Calculated properties

Cr$_8$Ta$_3$Zr (P$\bar{4}$m2) by r²SCAN-L -> volume 13.9 A^3/atom
Cd$_3$As$_2$O$_8$ (P$\bar{1}$) by r2SCAN -> volume 14.2 A^3/atom; vs observed: Cd3As2O8 (P21/c): volume = 13.91 Å³/atom (diffraction)
Sr2SiGeO6 (Fm-3m) by rigid-ion Morse (force field) -> volume 10.8 A^3/atom
lithium oxide (Li$_2$O) (P4$_2$/mnm), +0.75% uniaxial strain along [100] by PBEsol -> volume 9.4 A^3/atom; vs observed: unstrained Li2O (Fm-3m): volume = 8.26 Å³/atom (diffraction)
AgLuSSe (R$\bar{3}$m) by MACE-MPA-0 (machine-learned potential) -> volume 22.8 A^3/atom
HgZn2Te3 (P3m1) by PET-OMat-S (machine-learned potential) -> volume 31.9 A^3/atom
Pd$_4$Ca$_2$SiGeP$_2$ (Amm2) by PBEsol -> volume 16.9 A^3/atom
MnMgSi (P4/nmm) by rVV10 (remark: not the ground state) -> volume 15.6 A^3/atom